Calculated properties

* SnCs₂O₂ (space group P2₁2₁2₁, No. 19): HSE06 calculated band gap 2.87 eV
* TiGeTe₄ (space group Cmc2₁, No. 36): HSE06 calculated band gap 0.73 eV
* TaBiSr₂O₆ (space group Cmc2₁, No. 36): DD-r2SCANH with spin-orbit coupling calculated band gap 4.96 eV
* ordered Na₀.₅Li₂.₅As (space group R-3m, No. 166): r2SCAN calculated band gap 1.65 eV
* RbCl3 (space group Pnma): HSE06 calculated band gap 4.24 eV
* AuLiC₂ (space group P-6m2, No. 187): HSE06 calculated band gap 2.01 eV
* cubic zinc indium sulfide: DD-r2SCANH with spin-orbit coupling calculated band gap 2.80 eV [measured: band gap 2.4 eV (spinel, 80 K, photoluminescence and resonant Raman)]
* SmTlO₂ (space group R-3m, No. 166): HSE06 (remark: 4f levels left out) calculated band gap 2.48 eV
* TaTlS₂ (space group P-6m2, No. 187): vdW-DF-cx calculated band gap 0.00 eV
* NbTiLuO₆ (space group R3, No. 146): HSE06 calculated band gap 4.67 eV
* Mn₂ThBa₂As₄ (space group C2/m, No. 12): HSE06 calculated band gap 0.84 eV
* CdNa₂Se₂ (space group I-42d, No. 122): HSE06 calculated band gap 2.24 eV
* Rb2MgH2F2 (space group I4/mmm): DD-r2SCANH with spin-orbit coupling calculated band gap 6.53 eV
* Ge2P2S6 (space group Pc): DD-RSH-CAM with spin-orbit coupling calculated band gap 3.20 eV
* ThSe2 (space group Pnma): HSE06 calculated band gap 1.23 eV
* CsGaSbBr7 (space group P21/m): G0W0 with spin-orbit coupling calculated band gap 4.44 eV
* WLuSe₂Br₃ (space group P3, No. 143): HSE06 calculated band gap 1.87 eV
* LaPd6In8Pb2 (space group I4/mmm): r2SCAN calculated band gap 0.00 eV
* Nb₇Sr₄Na₅O₂₄ (space group R3, No. 146): r2SCAN calculated band gap 3.32 eV
* AgC2O2 (space group C2/m): r2SCAN calculated band gap 2.11 eV
* Mg4Pt5ZnGe5 (space group I-4): PBEsol calculated band gap 0.00 eV
* CdLiSb (space group F-43m, No. 216): r2SCAN calculated band gap 0.41 eV
* Ba2BiTaO6 (space group R-3): HSE06 calculated band gap 3.62 eV [measured: Ba2BiTaO6 (R-3): band gap 3.2 eV (film, 40 nm, optical absorption)]
* sodium trifluorostannate (space group P6₃mc, No. 186): r2SCAN calculated band gap 4.64 eV